compound & symmetry & functional & shear modulus [GPa] & Young's modulus [GPa] & expt. \\
\hline
Ti24W32C39 & R-3m & DFT (r2SCAN) & 158.2 & 404 & - \\
Ba$_2$MoO$_4$ & I4/mmm & DFT (r2SCAN) & 59 & 154 & - \\
β-beryllia & - & DFT (r2SCAN) & 140 & 344 & BeO (P63mc): shear modulus 168 GPa (isotropic average of measured elastic constants), Young's modulus 310 GPa (ceramic) \\
AlCNSi & Pna2$_1$ & DFT (r2SCAN) & 152 & 370 & - \\
O$_9$Ru$_4$ & C2/c & DFT (r2SCAN) & 98 & 253 & - \\
CNTa$_3$ & R3m & DFT (r2SCAN) & 133 & 348 & - \\
C$_5$TaW$_4$ & Amm2 & DFT (r2SCAN) & 258 & 631 & - \\
Be$_2$O$_8$P$_2$V & P$\bar{3}$c1 & r2SCAN+U & 77 & 195 & - \\
CsK2Sb & Fm-3m & DFT (r2SCAN) & 10 & 24 & - \\
NiPd$_6$Te & Fm$\bar{3}$m & DFT (PBEsol) & 39 & 109 & - \\
Pb2MnO3 & Pmmn & r2SCAN+U+rVV10 & 18 & 47 & - \\
B20 cobalt monosilicide & P2$_1$3 & DFT (PBEsol) & 128 & 326 & - \\
magnesium zirconium trioxide & R3c & DFT (r2SCAN) & 89 & 226 & - \\
NaO$_3$W & Pm$\bar{3}$m & DFT (r2SCAN) & 114 & 294 & - \\
BLiO$_4$Si & Pc & DFT (r2SCAN) & 78 & 186 & - \\
Ga$_2$PTa$_5$ & I4/mcm & DFT (r2SCAN) & 96 & 249 & - \\
hexagonal calcium monoaluminate & - & DFT (r2SCAN) & 46 & 117 & - \\
O$_8$Ru$_3$ & P2$_1$/c & r2SCAN+U & 94 & 228 & - \\
Be$_2$CuN$_5$P$_2$ & C2 & DFT (r2SCAN) & 147 & 359 & - \\
Rb2PtCr2Te4 & Fmmm & r2SCAN+rVV10 & 10 & 26 & - \\
Sr3(BO3)2 & R-3c & r2SCAN+rVV10 & 32 & 86 & - \\
CSn$_2$V$_6$ & P$\bar{3}$m1 & DFT (PBEsol) & 41 & 114 & - \\
AlAs$_4$GaIn$_2$ & I$\bar{4}$ & DFT (r2SCAN) & 37 & 93 & - \\
AlCuO$_3$ & Fddd & r2SCAN+U & 103 & 255 & - \\